Compound & Symmetry & Method & Random phase approximation (RPA) bulk modulus B [GPa] & experiment \\
\hline
Re$_{2}$C & P6$_{3}$/mmc & the RPA on the bulk modulus (on r2SCAN's orbitals) & 403 & bulk modulus = 375 GPa (single crystal, single-crystal XRD under compression) \\